First-principles data

vdW-DF3-opt2 gives sillenite-type Bi12SiO20 a formation energy of -1.51 eV/atom. HSE06+D3 gives C15 ZrCo2 in #227 a formation energy of -0.16 eV/atom. In the lab, it shows a formation enthalpy of -107 kJ/mol, or -0.371 eV/atom (298 K, direct synthesis calorimetry).